crystal & symmetry & method & result & observed \\
\hline
HfTi2Al5(116) surface & #139 & r2SCAN meta-GGA & vacuum work function 4.24 eV & - \\
NdNiGa & #62 & r2SCAN meta-GGA & formation energy per atom -0.58 eV atom⁻¹ & - \\
Ag2InGaTe4 & I-4 & r2SCAN meta-GGA & calculated E_g 0.66 eV & AgGa0.5In0.5Te2 (alloy, I-42d): band gap 1.12 eV (film, 295 K, optical absorption edge) \\
Cd4Te3Se & #215 & derived from a search for surface states (r2SCAN+rVV10) & surface-to-bulk band gap ratio (semilocal DFT) 99 % & - \\